When hexagonal GST-147 is calculated with r2SCAN+rVV10, the calculated lowest direct bandgap is 0.356 eV.
When NbNaN2 [R-3m, rhombohedral] (+2% uniaxial deformation along [1-100]) is calculated with PBE0@PBE, the calculated lowest direct bandgap is 2.986 eV.
In the lab, CaF2 (Fm-3m) shows a smallest direct gap of 12.1 eV (far-UV reflectance). When CaF2 [Fm-3m] is calculated with WC, the calculated lowest direct bandgap is 7.640 eV.
We ran DFT-LDA on MoWSe2Te2 [P-6m2, hexagonal] (+1% equibiaxial strain in (0001), other strain components zero) and found that its calculated lowest direct bandgap is 0.289 eV.
We ran GGA-PBE on Sc2Li2SiGe3O12 [P1, triclinic] and found that its calculated lowest direct bandgap is 3.975 eV.
We ran GW (G₀W₀@PBE) on alpha-cristobalite-type carbon dioxide [P41212, tetragonal] (at 9 gigapascals) and found that its calculated lowest direct bandgap is 9.891 eV.
In the lab, MoWSe4 (alloy, P63/mmc) at ambient pressure shows a smallest direct gap of 1.6 eV (80 K, reflectance). We ran HSE06@PBE on MoWSe4 [P-3m1, trigonal] (at 3 gigapascals) and found that its calculated lowest direct bandgap is 1.990 eV.
We ran HSE06@PBE on TaSbO5 [I4mm, tetragonal] (at 5 gigapascals) and found that its calculated lowest direct bandgap is 3.796 eV.
In the lab, GaP0.5As0.5 (alloy, F-43m) shows a smallest direct gap of 2.04 eV (polycrystal, 1e+17 carriers per cm³, 300 K, electroreflectance). We ran r2SCAN meta-GGA on Ga2PAs [Pmn21, orthorhombic] and found that its calculated lowest direct bandgap is 1.689 eV.
When ScSbSTe2 [R3m, rhombohedral] is calculated with WC, the calculated lowest direct bandgap is 1.049 eV.
Measurements on unstrained SnO2 (rutile, P42/mnm) find a band gap of 3.8 eV (powder, UV-vis-NIR diffuse reflectance). We ran GGA-PBEsol on rutile tin dioxide [P42/mnm, tetragonal] ((001) in-plane biaxial strain of +3.6%) and found that its calculated lowest direct bandgap is 0.616 eV.
As measured, unstrained TaScBa2O6 (Fm-3m) has a band gap of 4.66 eV (powder, diffuse reflectance). We ran LAK on TaScBa2O6 [Pmm2, orthorhombic] ((010) in-plane biaxial strain of -3%) and found that its calculated lowest direct bandgap is 1.798 eV.
When Al2YLaO6 [R32, rhombohedral] (-3% uniaxial deformation along [0001]) is calculated with GGA-PBE, the calculated lowest direct bandgap is 4.530 eV.
We ran HSE06@PBE on MgSnO2 [P4mm] and found that its calculated lowest direct bandgap is 2.794 eV.
When SiGeO4 [I41md, tetragonal] (uniaxially strained by +2% along [001], zero transverse strain) is calculated with HSE06@PBE, the calculated lowest direct bandgap is 4.612 eV.
In the lab, Pb0.8Sn0.2Te (alloy, Fm-3m) shows a band gap of 0.21 eV (300 K, p-type, near-surface region, from extrapolation of capacitance curve, electrolyte capacitance-voltage). We ran HSE06 hybrid DFT on SnPb4Te5 [R-3m, rhombohedral] and found that its calculated lowest direct bandgap is 0.868 eV.
We ran PBE0@PBE on cation-ordered wurtzite WZn3N4 ((100) in-plane biaxial strain of -2.4%) and found that its calculated lowest direct bandgap is 4.955 eV.
When Hf2GeTiO8 [C222, orthorhombic] is calculated with HSE06 hybrid DFT, the calculated lowest direct bandgap is 4.736 eV.
We ran HSE06@PBE on Zn2CaO3 [P3m1, trigonal] and found that its calculated lowest direct bandgap is 2.754 eV.
We ran GGA-PBEsol on MoWO6 [P4/n, tetragonal] (-2% uniaxial deformation along [100]) and found that its calculated lowest direct bandgap is 0.833 eV.
When hafnium germanate [I-4m2, tetragonal] is calculated with DFT-LDA, the calculated lowest direct bandgap is 2.969 eV.
In the lab, AlAs (zinc blende, F-43m) shows a smallest direct gap of 2.9 eV (photoresponse of surface barrier contact). When wurtzite AlAs [P63mc] is calculated with GW (G₀W₀@PBEsol), the calculated lowest direct bandgap is 2.545 eV.
When HfAl2SrO6 [Imm2, orthorhombic] (same cell size and shape as SrAl2TiO6) is calculated with HSEsol, the calculated lowest direct bandgap is 5.492 eV.
When Hf2SrBaO6 [Imm2, orthorhombic] (at 20 gigapascals) is calculated with GGA-PBEsol, the calculated lowest direct bandgap is 3.964 eV.